Relaxed structures from a DFT study of interstitial P in La2O3 (Ia-3)

They can include metastable forms and reference structures, such as a clean host or a free molecule. Learned potentials proposed many of the starting structures, and made any amorphous part.

A periodic cell (La32O48P, charge -3), relaxed in r2SCAN with forces of up to 0.20 eV/Å left:
81
Lattice="0 0 -11.3787 0 11.3787 0 11.3787 0 0" pbc="T T T"
La 5.78 5.667 -11.353
La 2.952 3.186 -11.277
La 0.085 5.737 -11.339
La 8.67 8.258 -11.328
La 0.185 0.119 -11.137
O 4.313 1.455 -10.328
O 7.385 4.222 -10.196
O 1.689 7.126 -10.212
O 9.958 9.982 -10.202
O 4.719 9.615 -10.073
O 7.271 1.047 -9.987
O 1.718 10.023 -9.995
O 10.127 1.802 -9.918
O 1.211 4.178 -9.904
O 6.973 7.26 -9.929
O 4.287 4.596 -9.784
O 10.032 6.928 -9.74
La 5.924 2.717 -8.76
La 0.135 8.715 -8.783
La 3.573 11.236 -8.697
La 2.583 5.707 -8.508
La 8.264 5.746 -8.521
La 8.865 0.176 -8.36
La 11.269 3.036 -8.253
La 5.793 8.473 -8.201
P 1.152 0.658 -7.932
O 7.252 10.063 -7.319
O 7.262 1.546 -7.207
O 4.412 1.598 -7.212
O 6.806 4.319 -7.193
O 9.884 4.662 -7.179
O 4.262 6.861 -7.238
O 1.24 7.32 -7.114
O 10.173 9.733 -7.024
O 4.304 9.87 -6.869
O 1.597 4.237 -6.839
O 7.312 7.143 -6.814
O 9.938 1.593 -6.604
La 5.927 0.156 -5.839
La 8.421 3.115 -5.771
La 2.869 2.492 -5.725
La 5.711 5.711 -5.671
La 2.913 8.298 -5.691
La 8.563 8.81 -5.65
La 11.314 0.002 -5.557
La 0.057 5.691 -5.628
O 4.103 4.21 -4.553
O 9.868 7.131 -4.476
O 1.645 9.923 -4.458
O 7.367 1.493 -4.344
O 4.285 1.2 -4.158
O 1.236 1.596 -4.204
O 10.336 4.14 -4.152
O 4.577 7.31 -4.221
O 6.935 9.838 -4.224
O 7.149 4.556 -4.057
O 1.55 6.866 -4.062
O 9.956 10.141 -4.01
La 5.717 2.826 -3.163
La 0.091 8.543 -3.114
La 2.589 0.024 -2.835
La 3.245 5.668 -2.843
La 8.937 5.666 -2.838
La 8.309 11.377 -2.808
La 0.089 2.867 -2.479
La 5.802 8.52 -2.55
O 4.316 10.178 -1.689
O 10.043 1.175 -1.55
O 7.262 6.854 -1.557
O 6.882 1.564 -1.501
O 1.559 4.565 -1.544
O 1.221 9.858 -1.474
O 4.608 4.087 -1.431
O 10.304 7.295 -1.422
O 4.234 7.085 -1.214
O 7.393 9.883 -1.185
O 1.708 1.506 -1.119
O 9.89 4.26 -1.148
La 8.569 2.526 -0.06
La 2.922 8.789 -0.103
La 5.811 11.347 -0.089

A periodic cell (La32O48P, charge -1), relaxed in r2SCAN with forces of up to 0.12 eV/Å left:
81
Lattice="0 0 -11.3787 0 11.3787 0 11.3787 0 0" pbc="T T T"
La 0.091 5.734 -11.377
La 8.621 8.236 -11.367
La 2.917 8.876 -11.376
La 0 0.133 -11.326
La 2.968 3.182 -11.319
La 5.752 5.708 -11.327
O 9.894 9.934 -10.263
O 4.305 1.486 -10.245
O 7.345 4.258 -10.188
O 1.643 7.233 -10.181
O 7.26 1.088 -9.979
O 10.1 1.864 -9.971
O 4.66 9.741 -9.956
O 1.252 4.183 -9.933
O 6.947 7.284 -9.915
O 4.281 4.595 -9.784
O 10.005 6.882 -9.77
O 1.638 10.337 -9.65
La 11.369 8.568 -8.753
La 5.96 2.763 -8.735
La 3.638 11.361 -8.551
P 0.883 0.054 -8.49
La 2.597 5.714 -8.517
La 8.268 5.734 -8.519
La 8.851 0.146 -8.408
La 11.357 2.98 -8.324
La 5.796 8.489 -8.177
O 9.965 4.573 -7.292
O 7.237 10.074 -7.293
O 7.337 1.542 -7.191
O 6.875 4.306 -7.161
O 4.269 6.861 -7.229
O 4.39 1.682 -7.127
O 1.228 7.289 -7.118
O 10.124 9.627 -6.99
O 1.63 4.162 -6.875
O 10.221 1.506 -6.786
O 7.318 7.139 -6.812
O 4.293 9.922 -6.818
La 5.979 0.171 -5.786
La 8.522 3.073 -5.806
La 0.063 5.676 -5.661
La 5.755 5.705 -5.665
La 2.939 8.25 -5.68
La 2.939 2.602 -5.572
La 8.53 8.79 -5.612
La 11.373 11.226 -5.587
O 4.136 4.248 -4.492
O 9.894 7.12 -4.481
O 1.668 9.897 -4.462
O 1.24 1.543 -4.267
O 7.436 1.507 -4.346
O 10.341 4.114 -4.217
O 4.595 7.303 -4.199
O 6.914 9.871 -4.196
O 4.312 1.238 -4.08
O 7.22 4.523 -4.124
O 1.555 6.845 -4.083
O 10.005 10.167 -4.022
La 5.783 2.857 -3.137
La 0.098 8.5 -3.109
La 8.934 5.663 -2.861
La 2.6 0.018 -2.823
La 3.25 5.721 -2.8
La 8.299 11.377 -2.805
La 0.085 2.879 -2.523
La 5.765 8.555 -2.524
O 10.014 1.201 -1.579
O 1.565 4.554 -1.57
O 7.214 6.849 -1.599
O 4.273 10.197 -1.604
O 6.887 1.567 -1.494
O 4.625 4.132 -1.426
O 10.296 7.281 -1.444
O 1.211 9.833 -1.387
O 9.906 4.27 -1.184
O 7.355 9.892 -1.179
O 1.673 1.494 -1.15
O 4.142 7.191 -1.12
La 5.806 0.002 -0.064
La 8.536 2.598 -0.064

A periodic cell (La32O48P, charge -2, atomic moments summing to 0.6 μB), relaxed in r2SCAN with forces of up to 0.19 eV/Å left:
81
Lattice="0 0 -11.3787 0 11.3787 0 11.3787 0 0" pbc="T T T"
La 0.086 5.732 -11.351
La 2.959 3.181 -11.3
La 5.77 5.688 -11.344
La 8.649 8.249 -11.343
La 0.109 0.124 -11.223
O 4.311 1.47 -10.288
O 7.363 4.242 -10.19
O 1.672 7.16 -10.204
O 9.92 9.971 -10.224
O 7.264 1.066 -9.981
O 4.702 9.689 -10.007
O 10.109 1.85 -9.932
O 1.228 4.164 -9.909
O 6.959 7.271 -9.923
O 1.714 10.127 -9.885
O 4.287 4.59 -9.786
O 10.02 6.912 -9.756
La 0.083 8.659 -8.773
La 5.937 2.744 -8.747
La 3.588 11.289 -8.639
La 2.591 5.703 -8.516
La 8.268 5.744 -8.522
La 8.857 0.167 -8.378
La 11.313 3.007 -8.269
P 0.949 0.333 -8.215
La 5.801 8.48 -8.188
O 7.245 10.069 -7.306
O 7.29 1.547 -7.196
O 4.37 1.634 -7.182
O 6.84 4.318 -7.176
O 9.931 4.619 -7.242
O 4.266 6.863 -7.237
O 1.243 7.299 -7.118
O 10.151 9.678 -7.003
O 1.607 4.186 -6.854
O 7.316 7.14 -6.81
O 4.297 9.899 -6.849
O 10.069 1.578 -6.658
La 5.949 0.163 -5.811
La 8.472 3.097 -5.784
La 5.733 5.71 -5.672
La 2.929 8.273 -5.688
La 2.916 2.555 -5.639
La 0.056 5.694 -5.646
La 8.547 8.804 -5.635
La 11.333 11.303 -5.552
O 4.116 4.225 -4.522
O 9.88 7.127 -4.476
O 1.652 9.917 -4.47
O 7.4 1.505 -4.34
O 1.238 1.572 -4.244
O 10.338 4.13 -4.187
O 4.589 7.305 -4.214
O 6.922 9.859 -4.212
O 4.298 1.223 -4.118
O 7.183 4.546 -4.089
O 1.555 6.857 -4.075
O 9.979 10.155 -4.014
La 5.758 2.843 -3.145
La 0.095 8.52 -3.113
La 2.595 0.018 -2.828
La 8.306 0.004 -2.807
La 3.25 5.701 -2.817
La 8.937 5.664 -2.844
La 0.081 2.867 -2.498
La 5.786 8.537 -2.538
O 4.296 10.188 -1.65
O 10.031 1.181 -1.553
O 1.562 4.557 -1.557
O 7.246 6.855 -1.577
O 6.887 1.567 -1.497
O 4.616 4.108 -1.43
O 10.306 7.287 -1.431
O 1.21 9.847 -1.442
O 9.899 4.261 -1.166
O 4.202 7.134 -1.173
O 7.378 9.888 -1.186
O 1.697 1.503 -1.145
La 8.553 2.561 -0.055
La 2.917 8.835 -0.051
La 5.812 11.363 -0.079

A periodic cell (La32O48P, charge -1), relaxed in r2SCAN with forces of up to 0.36 eV/Å left:
81
Lattice="0 0 -11.3787 0 11.3787 0 11.3787 0 0" pbc="T T T"
La 2.826 3.151 -11.359
La 5.653 5.706 -11.376
O 4.185 1.497 -10.268
O 9.705 9.915 -10.258
O 7.242 4.265 -10.218
O 1.571 7.128 -10.23
O 10.019 1.762 -9.999
O 1.336 10.045 -9.967
O 1.157 4.117 -9.923
O 6.843 7.269 -9.914
O 4.556 9.751 -9.932
O 7.115 1.156 -9.794
O 4.215 4.539 -9.792
O 9.89 6.82 -9.804
La 5.718 2.883 -8.877
La 11.293 8.5 -8.801
P 0.934 11.274 -8.649
La 3.525 0.039 -8.493
La 2.5 5.697 -8.536
La 8.204 5.687 -8.527
La 8.874 11.369 -8.544
La 11.363 2.814 -8.26
La 5.717 8.515 -8.187
O 9.909 4.53 -7.281
O 4.219 6.851 -7.278
O 7.114 10.238 -7.264
O 6.859 4.112 -7.154
O 1.14 7.267 -7.151
O 1.405 1.369 -7.054
O 4.594 1.661 -7.099
O 10.017 9.608 -7.079
O 9.741 1.442 -6.842
O 1.592 4.278 -6.842
O 7.245 7.123 -6.848
O 4.185 9.895 -6.776
La 11.37 11.303 -5.759
La 8.541 3.173 -5.694
La 5.663 5.674 -5.691
La 11.37 5.682 -5.7
La 2.829 8.22 -5.709
La 5.722 0.019 -5.636
La 2.809 2.543 -5.644
La 8.462 8.815 -5.633
O 7.287 1.48 -4.507
O 4.087 4.25 -4.499
O 9.779 7.127 -4.512
O 1.574 9.901 -4.535
O 1.141 1.557 -4.171
O 10.209 4.106 -4.234
O 4.52 7.277 -4.236
O 6.804 9.828 -4.183
O 4.22 1.177 -4.07
O 7.133 4.532 -4.112
O 1.456 6.847 -4.11
O 9.901 10.197 -4.088
La 5.673 2.858 -3.166
La 11.366 8.533 -3.173
La 8.84 5.69 -2.853
La 8.214 0.001 -2.849
La 3.151 5.698 -2.842
La 2.48 11.376 -2.842
La 11.366 2.851 -2.531
La 5.661 8.532 -2.519
O 9.884 1.197 -1.617
O 1.457 4.527 -1.589
O 7.118 6.843 -1.594
O 4.211 10.204 -1.585
O 6.798 1.551 -1.496
O 4.516 4.109 -1.451
O 10.205 7.27 -1.468
O 1.138 9.808 -1.5
O 1.553 1.471 -1.154
O 9.775 4.255 -1.185
O 4.071 7.155 -1.165
O 7.275 9.9 -1.184
La 8.455 2.573 -0.053
La 11.298 0.08 0
La 11.373 5.688 -0.006
La 8.521 8.192 -0.011
La 2.808 8.851 -0.035
La 5.718 11.363 -0.028

A periodic cell (La32O48P, charge +1), relaxed in r2SCAN with forces of up to 0.24 eV/Å left:
81
Lattice="0 0 -11.3787 0 11.3787 0 11.3787 0 0" pbc="T T T"
La 5.653 5.737 -11.371
La 8.542 8.225 -11.377
O 4.168 1.502 -10.275
O 7.227 4.286 -10.229
O 1.556 7.226 -10.183
O 9.847 9.962 -10.192
O 9.957 1.838 -10.019
O 4.594 9.748 -9.951
O 1.142 4.132 -9.944
O 6.872 7.287 -9.914
O 7.084 1.149 -9.797
O 4.196 4.557 -9.802
O 9.909 6.849 -9.777
O 1.579 10.413 -9.546
La 5.72 2.913 -8.892
La 11.286 8.476 -8.743
P 0.64 -0.001 -8.532
La 8.807 -0.001 -8.535
La 2.487 5.691 -8.533
La 8.199 5.69 -8.534
La 3.654 11.376 -8.537
La 11.286 2.901 -8.327
La 5.718 8.468 -8.178
O 1.582 0.971 -7.526
O 9.911 4.53 -7.293
O 4.198 6.821 -7.267
O 7.083 10.232 -7.272
O 6.871 4.092 -7.157
O 4.592 1.63 -7.121
O 1.14 7.248 -7.124
O 9.955 9.543 -7.053
O 9.847 1.416 -6.877
O 1.555 4.153 -6.884
O 7.226 7.094 -6.843
O 4.168 9.879 -6.792
La 2.84 2.509 -5.68
La 8.541 3.157 -5.697
La 5.654 5.642 -5.699
La 0 5.66 -5.674
La 2.846 8.187 -5.677
La 11.29 11.222 -5.665
La 8.431 8.756 -5.606
La 5.723 11.371 -5.613
O 7.299 1.461 -4.527
O 4.032 4.189 -4.549
O 9.807 7.112 -4.487
O 1.557 9.884 -4.514
O 1.124 1.547 -4.31
O 10.193 4.1 -4.239
O 4.533 7.253 -4.223
O 6.804 9.823 -4.162
O 4.188 1.167 -4.093
O 7.126 4.508 -4.123
O 1.458 6.834 -4.092
O 9.912 10.174 -4.073
La 5.661 2.846 -3.188
La 11.376 8.507 -3.131
La 8.214 -0.001 -2.844
La 3.165 5.691 -2.845
La 8.816 5.69 -2.845
La 2.472 11.377 -2.845
La 11.377 2.873 -2.558
La 5.663 8.533 -2.506
O 9.912 1.206 -1.621
O 1.458 4.546 -1.599
O 7.127 6.871 -1.567
O 4.189 10.211 -1.598
O 6.801 1.556 -1.531
O 4.531 4.127 -1.468
O 10.194 7.277 -1.452
O 1.124 9.83 -1.381
O 1.556 1.494 -1.177
O 9.807 4.268 -1.203
O 7.296 9.919 -1.163
O 4.032 7.193 -1.141
La 5.722 0.01 -0.077
La 8.43 2.62 -0.087
La 11.288 0.155 -0.025
La 2.844 3.191 -0.015
La 0.002 5.722 -0.016
La 2.84 8.872 -0.009

A periodic cell (La32O48P, charge +3), relaxed in r2SCAN with forces of up to 0.41 eV/Å left:
81
Lattice="0 0 -11.3787 0 11.3787 0 11.3787 0 0" pbc="T T T"
La 2.795 3.133 -11.363
La 8.494 8.199 -11.375
O 4.234 1.484 -10.266
O 7.262 4.236 -10.256
O 1.558 7.291 -10.164
O 9.815 9.906 -10.202
O 1.087 4.195 -9.916
O 6.815 7.271 -9.912
O 4.563 9.797 -9.944
O 7.319 1.196 -9.814
O 4.184 4.513 -9.8
O 9.899 6.828 -9.775
O 11.094 1.18 -9.667
O 1.396 10.648 -9.64
La 5.733 2.893 -8.889
La 11.243 8.436 -8.753
P 0.43 0.126 -8.676
La 3.547 0.023 -8.556
La 2.517 5.742 -8.551
La 8.145 5.725 -8.529
La 8.792 11.249 -8.44
La 11.315 3.163 -8.168
La 5.674 8.484 -8.185
O 1.397 1.038 -7.763
O 4.188 6.846 -7.265
O 7.09 10.21 -7.258
O 4.53 1.627 -7.15
O 6.841 4.106 -7.162
O 9.857 4.655 -7.221
O 1.141 7.258 -7.124
O 9.986 9.529 -6.999
O 9.797 1.471 -6.914
O 1.542 4.188 -6.871
O 7.192 7.123 -6.837
O 4.126 9.915 -6.825
La 2.863 2.551 -5.665
La 8.503 3.182 -5.679
La 5.641 5.66 -5.69
La 2.837 8.21 -5.675
La 5.694 0.01 -5.643
La 11.358 5.722 -5.611
La 8.406 8.741 -5.582
La 11.233 11.285 -5.62
O 1.517 9.918 -4.567
O 7.258 1.48 -4.523
O 4.028 4.194 -4.529
O 9.772 7.116 -4.461
O 1.128 1.55 -4.353
O 10.189 4.099 -4.217
O 4.515 7.255 -4.219
O 6.785 9.847 -4.177
O 4.197 1.197 -4.117
O 7.11 4.521 -4.101
O 1.456 6.845 -4.078
O 9.905 10.234 -4.025
La 5.653 2.871 -3.159
La 11.366 8.479 -3.176
La 8.161 0.018 -2.869
La 2.538 11.366 -2.91
La 3.153 5.686 -2.828
La 8.816 5.668 -2.814
La 0.009 2.873 -2.555
La 5.676 8.522 -2.525
O 9.868 1.224 -1.576
O 1.455 4.506 -1.575
O 7.115 6.847 -1.57
O 4.246 10.229 -1.588
O 6.864 1.664 -1.452
O 10.18 7.302 -1.451
O 1.218 9.713 -1.479
O 4.467 4.089 -1.438
O 1.525 1.389 -1.246
O 7.301 9.932 -1.176
O 9.812 4.228 -1.137
O 4.054 7.175 -1.136
La 11.26 11.227 -0.364
La 5.751 -0.001 -0.051
La 8.457 2.576 -0.071
La 5.646 5.688 -0.001
La 0.014 5.762 -0.044
La 2.91 8.839 -0.036

A periodic cell (La64O96P, charge -3), relaxed in r2SCAN:
161
Lattice="-11.3787 -11.3787 0 -11.3787 0 -11.3787 0 -11.3787 -11.3787" pbc="T T T"
O -12.963 -12.867 -21.617
O -15.88 -15.532 -21.318
O -18.542 -18.201 -21.209
La -14.587 -17.06 -19.907
La -13.871 -11.401 -19.926
La -17.004 -14.296 -19.58
La -11.369 -8.546 -19.589
O -15.563 -12.55 -18.669
O -9.971 -10.241 -18.652
O -18.437 -21.141 -18.554
O -16.039 -18.428 -18.557
O -18.532 -15.899 -18.638
O -12.515 -12.978 -18.535
O -21.186 -18.535 -18.233
O -15.468 -15.557 -18.21
O -12.97 -9.929 -18.237
La -14.408 -19.661 -17.157
La -22.738 -17.073 -17.08
La -19.922 -14.506 -17.077
La -14.188 -13.9 -17.057
La -17.018 -11.412 -17.069
La -11.371 -11.384 -17.063
La -11.402 -17.085 -17.006
La -17.082 -17.02 -17.019
La -8.555 -8.853 -17.042
O -18.677 -18.499 -15.877
O -12.961 -15.591 -15.866
O -9.782 -12.84 -15.916
O -15.444 -9.943 -15.922
O -15.489 -21.262 -15.715
O -18.261 -15.425 -15.574
O -15.867 -12.984 -15.595
O -10.241 -9.817 -15.589
O -12.52 -7.312 -15.613
O -12.505 -18.613 -15.533
O -21.288 -15.936 -15.489
O -12.821 -12.543 -15.485
O -7.155 -10.162 -15.491
O -15.654 -18.197 -15.431
O -9.894 -15.89 -15.449
La -17.086 -19.907 -14.507
La -11.357 -14.2 -14.514
La -19.581 -17.055 -14.202
La -13.885 -17.084 -14.207
La -14.507 -11.394 -14.199
La -8.846 -11.373 -14.221
La -3.168 -11.395 -14.229
La -13.887 -5.727 -14.241
La -5.66 -14.256 -13.96
La -11.358 -19.889 -13.899
La -17.039 -14.233 -13.879
La -11.363 -8.562 -13.865
O -12.811 -21.596 -12.976
O -18.54 -12.574 -13.01
O -7.105 -12.568 -13.046
O -9.898 -6.848 -12.953
O -9.894 -18.219 -12.944
O -15.581 -15.904 -12.927
O -10.206 -12.917 -12.868
O -12.797 -10.239 -12.934
O -15.94 -9.842 -12.936
O -12.514 -15.47 -12.804
O -21.604 -12.983 -12.836
O -4.499 -9.79 -12.804
O -6.851 -7.253 -12.794
O -12.538 -4.126 -12.849
O -7.227 -15.691 -12.627
O -4.065 -12.888 -12.578
O -12.942 -7.151 -12.568
O -12.942 -18.532 -12.507
O -18.625 -15.607 -12.509
O -15.458 -12.857 -12.544
O -9.744 -9.886 -12.52
La -8.514 -13.976 -11.473
La -5.608 -11.419 -11.469
La -17.036 -17.054 -11.368
La -19.909 -13.901 -11.385
La -22.744 -11.396 -11.401
La -17.089 -11.385 -11.408
La -14.268 -8.882 -11.432
La -2.805 -8.871 -11.386
La -17.059 -5.752 -11.383
La -11.37 -5.689 -11.398
La -14.22 -3.21 -11.402
La -8.5 -19.597 -11.347
La -11.358 -17.048 -11.336
La -14.153 -14.492 -11.324
La -8.521 -8.209 -11.324
La -11.261 -11.279 -11.152
O -7.121 -9.919 -10.349
O -9.752 -15.663 -10.227
O -12.854 -12.786 -10.199
O -18.654 -9.949 -10.216
O -15.465 -7.185 -10.21
O -4.062 -7.154 -10.224
O -9.783 -4.22 -10.218
O -6.686 -13.136 -10.066
O -9.711 -12.729 -9.969
O -15.597 -10.316 -9.996
O -10.216 -18.678 -9.906
O -15.864 -15.485 -9.915
O -18.244 -12.988 -9.94
O -1.133 -9.814 -9.926
O -12.694 -9.624 -9.914
O -10.226 -7.198 -9.93
O -4.179 -10.255 -9.808
O -7.128 -6.851 -9.75
O -12.825 -4.542 -9.809
O -9.935 -1.177 -9.805
O -12.798 -15.846 -9.739
La -5.632 -8.547 -8.899
La -11.372 -2.867 -8.866
La -11.31 -14.072 -8.793
La -7.829 -11.533 -8.701
La -16.945 -8.665 -8.74
La -8.835 -17.075 -8.537
La -19.613 -11.384 -8.53
La -8.877 -5.693 -8.513
La -3.132 -5.675 -8.538
La -14.005 -11.203 -8.365
La -11.562 -8.351 -8.268
La -5.707 -2.864 -8.218
P -10.167 -10.629 -7.852
O -15.607 -12.717 -7.312
O -1.452 -6.863 -7.281
O -7.169 -4.554 -7.266
O -15.587 -9.843 -7.204
O -6.767 -9.84 -7.197
O -4.5 -7.31 -7.175
O -12.939 -6.727 -7.184
O -10.204 -15.473 -7.138
O -10.211 -4.097 -7.138
O -12.65 -13.008 -7.048
O -7.276 -1.463 -6.89
O -7.134 -12.921 -6.846
O -9.824 -7.152 -6.838
O -4.124 -4.313 -6.849
O -12.88 -9.8 -6.638
La -16.932 -11.219 -5.844
La -8.538 -8.916 -5.774
La -14.271 -13.966 -5.683
La -2.828 -8.222 -5.699
La -5.704 -5.744 -5.736
La -8.511 -3.16 -5.689
La -11.523 -11.378 -5.569
O -7.297 -7.217 -4.59
O -9.811 -12.869 -4.465
O -1.575 -4.29 -4.529
O -6.822 -4.155 -4.265
O -4.533 -1.557 -4.253
O -7.146 -10.264 -4.162
O -10.166 -9.777 -4.237
O -4.232 -6.879 -4.125
O -12.882 -12.641 -4.019
La -11.373 -14.266 -3.168
La -5.696 -8.58 -3.223
La -8.86 -11.388 -2.864
La -8.193 -5.741 -2.875
O -4.203 -4.561 -1.609
O -6.829 -7.335 -1.491
O -9.771 -9.934 -1.155

A periodic cell (La64O96P, charge -1), relaxed in r2SCAN:
161
Lattice="-11.3787 -11.3787 0 -11.3787 0 -11.3787 0 -11.3787 -11.3787" pbc="T T T"
La -17.078 -17.072 -22.704
O -12.944 -12.849 -21.604
O -15.876 -15.478 -21.288
O -18.542 -18.197 -21.177
La -14.549 -17.054 -19.914
La -13.855 -11.382 -19.91
La -11.353 -8.534 -19.575
La -16.986 -14.266 -19.546
O -18.515 -15.885 -18.652
O -15.947 -18.457 -18.558
O -15.565 -12.513 -18.637
O -9.947 -10.236 -18.645
O -18.376 -21.148 -18.545
O -12.5 -12.971 -18.526
O -21.167 -18.524 -18.227
O -15.439 -15.555 -18.214
O -12.95 -9.918 -18.217
La -14.309 -19.711 -17.202
La -22.742 -17.075 -17.066
La -19.896 -14.551 -17.078
La -14.162 -13.899 -17.056
La -11.355 -11.378 -17.053
La -17.037 -17.053 -17.043
La -16.987 -11.391 -17.006
La -8.525 -8.859 -17.046
O -18.627 -18.516 -15.9
O -12.916 -15.618 -15.913
O -9.768 -12.846 -15.88
O -15.442 -9.925 -15.898
O -15.408 -21.273 -15.737
O -12.466 -18.652 -15.591
O -18.232 -15.458 -15.596
O -15.864 -12.971 -15.602
O -10.217 -9.809 -15.584
O -12.529 -7.29 -15.609
O -15.582 -18.242 -15.51
O -21.271 -15.935 -15.487
O -9.888 -15.918 -15.473
O -12.806 -12.56 -15.463
O -7.124 -10.179 -15.478
La -17.033 -19.917 -14.541
La -11.341 -14.228 -14.523
La -13.858 -17.112 -14.255
La -19.555 -17.076 -14.226
La -14.519 -11.401 -14.203
La -8.832 -11.361 -14.217
La -3.138 -11.387 -14.209
La -13.905 -5.695 -14.221
La -11.342 -19.917 -13.915
La -17.039 -14.248 -13.898
La -5.677 -14.204 -13.912
La -11.362 -8.521 -13.895
O -12.786 -21.593 -12.957
O -9.884 -18.227 -12.952
O -15.575 -15.94 -12.982
O -18.536 -12.589 -13.019
O -7.131 -12.531 -12.951
O -12.827 -10.209 -12.972
O -9.886 -6.848 -12.97
O -15.952 -9.848 -12.929
O -12.506 -15.501 -12.841
O -21.59 -12.979 -12.843
O -10.207 -12.937 -12.78
O -4.476 -9.784 -12.799
O -6.83 -7.281 -12.829
O -12.531 -4.108 -12.841
O -15.464 -12.876 -12.565
O -12.936 -7.122 -12.576
O -12.914 -18.544 -12.539
O -18.618 -15.622 -12.531
O -7.304 -15.569 -12.521
O -4.078 -12.857 -12.54
O -9.785 -9.898 -12.525
La -14.315 -8.813 -11.456
La -17.029 -17.069 -11.397
La -11.347 -17.053 -11.37
La -14.187 -14.543 -11.378
La -19.896 -13.913 -11.388
La -8.515 -13.886 -11.382
La -22.719 -11.388 -11.382
La -17.084 -11.4 -11.407
La -5.599 -11.371 -11.431
La -2.779 -8.86 -11.377
La -8.506 -8.215 -11.378
La -11.357 -5.679 -11.404
La -14.206 -3.181 -11.382
La -8.48 -19.593 -11.334
La -11.447 -11.27 -11.333
O -12.918 -12.845 -10.276
O -7.138 -9.893 -10.272
O -9.793 -15.544 -10.201
O -18.636 -9.944 -10.213
O -4.06 -7.158 -10.214
O -15.485 -7.138 -10.213
O -9.766 -4.233 -10.216
O -15.59 -10.308 -10.004
O -12.736 -9.546 -9.986
O -10.187 -7.235 -9.958
O -10.203 -18.643 -9.909
O -15.879 -15.506 -9.93
O -18.238 -12.994 -9.943
O -6.742 -13.013 -9.948
O -1.117 -9.803 -9.912
O -12.822 -15.899 -9.762
O -4.184 -10.225 -9.775
O -7.116 -6.841 -9.787
O -12.807 -4.529 -9.816
O -9.912 -1.183 -9.804
O -9.78 -12.425 -9.655
La -5.618 -8.491 -8.887
La -11.354 -2.862 -8.862
La -11.451 -14.192 -8.77
La -16.911 -8.672 -8.734
La -7.761 -11.409 -8.565
La -8.842 -17.062 -8.535
La -19.59 -11.385 -8.527
P -10.529 -11.331 -8.504
La -8.849 -5.702 -8.535
La -3.148 -5.683 -8.529
La -13.993 -11.252 -8.428
La -11.479 -8.427 -8.35
La -5.707 -2.871 -8.226
O -15.609 -12.724 -7.316
O -1.451 -6.854 -7.27
O -12.847 -6.824 -7.306
O -15.468 -9.866 -7.21
O -7.166 -4.572 -7.248
O -10.222 -15.477 -7.14
O -6.848 -9.756 -7.127
O -4.512 -7.296 -7.15
O -10.194 -4.138 -7.148
O -12.713 -13.143 -7.016
O -9.786 -7.272 -6.898
O -7.264 -1.47 -6.886
O -7.146 -12.861 -6.798
O -12.602 -9.885 -6.804
O -4.137 -4.317 -6.838
La -16.891 -11.229 -5.849
La -2.823 -8.21 -5.686
La -11.37 -5.736 -5.673
La -5.695 -5.713 -5.701
La -8.503 -3.161 -5.69
La -14.316 -13.994 -5.64
La -11.451 -11.552 -5.625
La -8.477 -8.82 -5.62
O -9.776 -12.886 -4.505
O -7.322 -7.182 -4.52
O -1.568 -4.277 -4.496
O -10.166 -9.841 -4.312
O -6.822 -4.126 -4.223
O -4.536 -1.538 -4.208
O -12.823 -12.596 -4.055
O -7.127 -10.21 -4.104
O -4.233 -6.862 -4.105
La -11.355 -14.281 -3.154
La -5.671 -8.539 -3.16
La -8.848 -11.404 -2.853
La -8.198 -5.674 -2.811
O -4.233 -4.524 -1.585
O -6.814 -7.263 -1.453
O -9.748 -9.929 -1.18
